First-principles data

| formula | space group | functional | remark | highest zone-center phonon frequency [cm⁻¹] | measured |
|---|---|---|---|---|---|
| Ca₄GeN₄ | P2₁/c | DFT-r2SCAN | without LO-TO splitting | 687 | - |
| InHfNbN₄ | Ima2 | DFT-r2SCAN | without LO-TO splitting | 780 | - |
| Na₂CN₂ | C2/m | r2SCAN+rVV10 | without LO-TO splitting | 2051 | - |
| NaLi2As | I-4m2 | DFT-r2SCAN | without LO-TO splitting | 402 | - |
| RbCaBi | P4/nmm | r2SCAN+rVV10 | without LO-TO splitting | 193 | - |
| SrBi₂Te₄ | R3̄m | r2SCAN+rVV10 | without LO-TO splitting | 149 | - |
| claudetite II (As₂O₃) | - | HSE06+D3 | without LO-TO splitting | 862 | highest zone-centre phonon = 814 cm⁻¹ (Raman) |
| Na2Pd(CN)4 | I-4 | DFT-HSE06 | without LO-TO splitting | 2270 | - |
| Li₄BN₂(N₃) | P2/m | DFT-r2SCAN | without LO-TO splitting | 2173 | - |
| Ba₂Nb₃VO₁₂ | P1 | DFT-r2SCAN | without LO-TO splitting | 869 | - |
| Cs₄CaF₆ | R3̄c | DFT-r2SCAN | without LO-TO splitting | 329 | - |
| CdC2O4 | P21/c | r2SCAN+D4 | without LO-TO splitting | 1630 | - |
| AgAuS | Fddd | DFT-r2SCAN | without LO-TO splitting | 348 | - |
| Rb₃Tl₂Cl₅ | P4/mmm | r2SCAN+rVV10 | without LO-TO splitting | 178 | - |
| Na₃TlF₆ | R3 | r2SCAN+rVV10 | without LO-TO splitting | 455 | - |
| demicheleite-(I) (BiSI) | - | r2SCAN+rVV10 | without LO-TO splitting | 315 | BiSI (Pnma): highest zone-centre phonon = 284 cm⁻¹ (film, Raman) |
| TaO2I | Cmcm | r2SCAN+rVV10 | without LO-TO splitting | 650 | - |
| Rb₂NaBiF₆ | Fm3̄m | DFT-HSE06 | without LO-TO splitting | 474 | - |
| Hg₂(CN₂)Cl₂ | P2₁/c | DFT-r2SCAN | without LO-TO splitting | 2130 | - |
| CsNaAc₂O₄ | R3m | DFT-r2SCAN | without LO-TO splitting | 468 | - |
| CsNaLi₃Cl₅ | Pm | DFT-PBEsol | without LO-TO splitting | 405 | - |
| Tb₂Cd₃Si₃O₁₂ | Ia3̄d | DFT-PBEsol | without LO-TO splitting | 947 | - |
| beta-Hf₂O(PO₄)₂ | - | DFT-r2SCAN | without LO-TO splitting | 1301 | - |
| InS | Pnnm | DFT-r2SCAN | without LO-TO splitting | 338 | highest zone-centre phonon = 317.6 cm⁻¹ (single crystal, 300 K, Raman scattering) |
| BaHgO₂ | P6₃/mmc | DFT-HSE06 | without LO-TO splitting | 727 | - |
| Na₃Sc(BO₃)₂ | P1̄ | DFT-r2SCAN | without LO-TO splitting | 1247 | - |
| GaF3 | Pm-3m | DFT-r2SCAN | without LO-TO splitting | 594 | - |
| Li₄H₃F | P3m1 | DFT-r2SCAN | without LO-TO splitting | 1114 | - |
| CsTaMoO₆ | Ima2 | DFT-r2SCAN | without LO-TO splitting | 954 | - |
| KNaP₂O₆ | P1 | r2SCAN+rVV10 | without LO-TO splitting | 1283 | - |
| Li₂WO₄ | Pnma | DFT-r2SCAN | without LO-TO splitting | 948 | - |
| Na₅LuMo₄O₁₆ | I4₁/a | DFT-r2SCAN | without LO-TO splitting | 935 | - |